Formula & Symmetry & Theory & Formation energy [eV/atom] & measured \\
\hline
Rb$_{2}$Br$_{3}$ClF$_{2}$ & P4/nmm, No. 129 & r2SCAN meta-GGA & -1.50 & - \\
Ti$_{3}$K$_{4}$S$_{14}$ & C2/c, No. 15 & r²SCAN+rVV10 & -1.17 & - \\
CsNiCrI6 & F-43m & r²SCAN+rVV10 & -0.57 & - \\
Pt2GaAl2 & P-3m1 & rev-vdW-DF2 & -0.85 & - \\
Cu$_{4}$CaAs$_{2}$ & R-3m, No. 166 & r2SCAN meta-GGA & -0.41 & - \\
In$_{2}$La$_{6}$C & Fm-3m, No. 225 & r2SCAN meta-GGA & -0.45 & - \\
HfK$_{4}$Te$_{3}$Br$_{2}$ & Cmcm, No. 63 & r²SCAN+rVV10 & -1.47 & - \\
ZnSiP$_{2}$ & P-4m2, No. 115 & r2SCAN meta-GGA & -0.36 & ZnSiP2 (I-42d): formation enthalpy = -123.9 kJ/mol \\
Ba$_{2}$KNH$_{2}$ & P-3m1, No. 164 & r²SCAN+D3 & -0.58 & - \\
MgK$_{2}$H$_{4}$ & I4/mmm, No. 139 & r²SCAN+rVV10 & -0.37 & - \\
AuYBaTe$_{3}$ & Cmcm, No. 63 & r2SCAN meta-GGA & -1.46 & - \\
IrF3 & R-3c & r2SCAN meta-GGA & -1.51 & formation enthalpy = -1013 kJ/mol for Ir2F6 (0 K) \\